Computed values

* orthorhombic Ru3Mn (space group Pmmn, No. 59), +2.4% equibiaxial strain in (001): PET-OMat-S (machine-learned potential) volume 13.6 Å³ per atom
* CaPt2GaPb (space group P4/nmm): DFT-r2SCAN volume 21.1 Å³ per atom
* orthorhombic VTiGe4 (space group F222, No. 22), +0.8% equibiaxial strain in (001): SevenNet-l3i5 (machine-learned potential) volume 15.7 Å³ per atom
* ZrTi2N3 (space group I4/mmm), -1.5% uniaxial strain along [110]: DFT-r2SCAN volume 10.4 Å³ per atom
* orthorhombic ordered W0.5Mo0.5Te2 (space group Amm2, No. 38): rev-vdW-DF2 volume 26.1 Å³ per atom
* LiNi4Sb2 (space group R-3m): DFT-PBEsol volume 15.3 Å³ per atom
* rhombohedral Bi2CaHg2Na2 (space group R-3m, No. 166), -1% equibiaxial strain in (0001): DFT-r2SCAN volume 29.7 Å³ per atom
* hexagonal V5Ge3 (space group P63/mcm, No. 193), uniaxial [1-100] strain of -1%: DFT-PBEsol volume 13.7 Å³ per atom [experiment: unstrained V5Ge3 (P63/mcm): volume = 14.23 Å³/atom (diffraction)]
* hexagonal In3PtPd2Ti3 (space group P-62m, No. 189): DFT-PBEsol volume 17.2 Å³ per atom
* monoclinic Co6Ru (space group C2/m, No. 12): DFT-PBEsol volume 10.8 Å³ per atom
* tetragonal TiGeO4 (space group I-4, No. 82): DFT (LDA) volume 17.7 Å³ per atom
* trigonal Zr2WMoS8 (space group P3m1, No. 156): rVV10 volume 20.6 Å³ per atom
* monoclinic K2Mg2SbBi (space group P21/m, No. 11): DFT-HSE06 volume 32.9 Å³ per atom
* α-nickel(II) molybdate (space group C2/m, No. 12), +2.4% equibiaxial strain in (001): DFT-HSE06 volume 12.6 Å³ per atom
* trigonal Hf6C (space group P-31m, No. 162): HSE12s volume 20.5 Å³ per atom
* hexagonal molybdenum monophosphide: DFT-PBEsol volume 14.1 Å³ per atom [experiment: volume = 14.35 Å³/atom (diffraction)]
* orthorhombic RuSrN3 (space group Cmcm, No. 63): MACE-MPA-0 (machine-learned potential) volume 15.3 Å³ per atom
* tetragonal Al6CrMn (space group P4/mmm, No. 123): MACE-MPA-0 (machine-learned potential) volume 14.0 Å³ per atom
* orthorhombic W3Ta2N5 (space group Amm2, No. 38): PET-OMat-S (machine-learned potential) volume 10.6 Å³ per atom
* monoclinic ZrHfSr2P4 (space group P2/m, No. 10), P2/m configuration, 46% heteroatomic pairs: MACE-MPA-0 (machine-learned potential) volume 23.0 Å³ per atom
* Ga4Al3In3P4Sb6 (space group Cm), at 1.5 GPa: DFT-r2SCAN volume 26.4 Å³ per atom
* Ru3NiGa2 (space group P-3m1): PET-OMat-S (machine-learned potential) volume 13.4 Å³ per atom
* CrB-type YGe: DFT-HSE06 volume 22.6 Å³ per atom
* orthorhombic V6TaZr (space group Amm2, No. 38): r²SCAN+SOC volume 15.1 Å³ per atom